First-principles data

Experiment gives undoped Bi2MgO6 (trirutile, P42/mnm) a band gap of 1.66 eV (powder, UV-Vis diffuse reflectance). With hybrid DFT (HSE06), we obtain for Sb_Bi in trirutile Bi2MgO6 (12.5% Sb substitution) a calculated widest gap near the Fermi level of 1.349 eV and a calculated gap between filled and empty levels of 1.349 eV.

Calculations on Bi substituting for Sb in In4GaP3Sb2 (space group F222) (1 in 6) with r²SCAN0+SOC yield a calculated widest gap near the Fermi level of 1.053 eV and a calculated gap between filled and empty levels of 1.053 eV.

With DD-PBE0+SOC, we obtain for Ga5P3Se3 (space group #6) a calculated widest gap near the Fermi level of 1.393 eV and a calculated gap between filled and empty levels of 1.393 eV.

Calculations on ordered Hg0.5Zn0.5S (space group #33) with hybrid DFT (HSE06) yield a calculated widest gap near the Fermi level of 1.722 eV and a calculated gap between filled and empty levels of 1.722 eV.

With hybrid DFT (HSE06), we obtain for Zr_Sc (5-fold site) in AlSc3O6 (space group #12) (site fraction 1/12) a calculated widest gap near the Fermi level of 3.670 eV, a calculated gap between filled and empty levels of 1.421 eV, a net spin moment of the cell of 1 μB and a largest spin moment on one atom of 0.372 μB.

With HISS, we obtain for In8AlAs9 (space group #8) (middle pair) a calculated widest gap near the Fermi level of 0.974 eV and a calculated gap between filled and empty levels of 0.974 eV.

Calculations on Ag substituting for Cu in Mg2CuGaS4 (space group I-42m) (1 in 5) with HISS yield a calculated widest gap near the Fermi level of 3.680 eV and a calculated gap between filled and empty levels of 3.680 eV.

Calculations on KAuC2 (space group P4/mmm) with DFT (LDA) yield a calculated widest gap near the Fermi level of 1.882 eV and a calculated gap between filled and empty levels of 1.882 eV.

When undoped CuGaSe2 (I-42d) is measured, the band gap is 1.7 eV (experimental value quoted from Samanta). With hybrid DFT (HSE06), we obtain for W_Cu in chalcopyrite CGSe (space group #122) (site fraction 1/10) a calculated widest gap near the Fermi level of 0.566 eV and a calculated gap between filled and empty levels of 0.000 eV.

Calculations on F substituting for O (next to 1 Si) in HfTi2SiO8 (space group P2) (1 in 16) with hybrid DFT (HSE06) yield a calculated widest gap near the Fermi level of 2.920 eV, a calculated gap between filled and empty levels of 1.160 eV, a net spin moment of the cell of 1 μB and a largest spin moment on one atom of 0.734 μB.

In the lab, MoO3 (α, orthorhombic) shows a band gap of 3.0 eV (bulk, approximate value). With HSE12s, we obtain for MoO3-II (space group P21/m) a calculated widest gap near the Fermi level of 3.445 eV and a calculated gap between filled and empty levels of 3.445 eV.

With DFT-PBEsol, we obtain for F_O (site 5 of 12) in rubidium hydrogen selenate (RbHSeO4) (space group #1) (8.33% F substitution) a calculated widest gap near the Fermi level of 2.738 eV and a calculated gap between filled and empty levels of 0.460 eV.